| crystal | space group | case | method | remark | result | observed |
|---|---|---|---|---|---|---|
| PdPtNi2Ge2 | P4mm | Au substituting for Pd, 1 in 4 | PBEsol | - | density of states within about 0.4 eV of the Fermi level 0.296 states/eV per atom | - |
| Ag₂In₃Bi | Fmm2 | neutral vacancy on the bismuth sublattice, 36-atom supercell, referenced to the pure elements | LDA | doubtful: it includes the strain energy of another functional's geometry | formation energy 0.82 eV | - |
| Ba₂PtPd₃Ga₄ | C222 | zinc replacing palladium (5-fold site), 1/9 substitution | PET-OMat-S (machine-learned potential) | - | substitution energy 1.00 eV | - |
| La2PdNiCu | P21/m | (010) surface, 8.3 Å film | PET-OMat-S (machine-learned potential) | - | surface energy 0.95 J/m² | - |
| Y2PdAg | Fm-3m | - | PBEsol | - | Poisson's ratio (Hill average) 0.345 | - |
| NaCl-type indium(III) arsenide | - | - | HSE03 | - | density of states within about 0.4 eV of the Fermi level 0.512 states/eV per atom | - |
| ordered Hf₀.₂₅Zr₀.₇₅S₂ | P2/m | free-standing 2D crystal, 1-layer slab | GLLB-SC | - | theoretical smallest direct gap 2.436 eV | - |
| GaAl₂N₃ | P31m | - | DD-r2SCANH | - | theoretical widest gap near the Fermi level 5.481 eV; theoretical gap between filled and empty levels 5.481 eV | GaAl2N3 (alloy, P63mc): band gap = 4.87 eV (film, optical transmittance and reflectance) |
| CsRbHgSn | Amm2 | neutral vacancy on the cesium sublattice, 32-atom host supercell | PBEsol | doubtful: the moment doesn't fit the electron count, so bands are partly filled on this k-mesh | net spin moment of the cell 0.742 μB; largest spin moment on one atom 0.046 μB | - |
| RbKAuP | Ama2 | sulfur replacing phosphorus, 1/8 substitution | TM | doubtful: it includes the strain energy of another functional's geometry | substitution energy -0.32 eV | - |
| (110)-oriented ZnInSn surface | F-43m | thickness t = 13.9 Å | r2SCAN+rVV10 | - | theoretical band gap 0.00 eV | - |
| TaW3 | Immm | (010) surface, 9.0 Å film | optB86b-vdW | - | density of states within about 0.2 eV of the Fermi level 0.681 states/eV per atom | - |
| (110)-oriented Hg₂As₃Br surface | C2/c | thickness t = 12.1 Å | LDA | doubtful: it includes the strain energy of another functional's geometry | surface energy 0.37 J/m² | - |
| Cu₃SbS₄ | Pmn2₁ | silicon replacing antimony, 1/4 substitution | SOGGA | - | density of states within about 0.4 eV of the Fermi level 0.321 states/eV per atom | - |
| Cu2ZnSiSTe3 | Cm | Cd substituting for Zn, 1 in 4 | HSE06 | - | substitution energy 0.09 eV | - |
| Ba2Pd4Sn3Bi | C222 | Pb substituting for Sn (5-fold site), 1 in 9 | HSE06 | doubtful: it includes the strain energy of another functional's geometry | substitution energy 0.41 eV | - |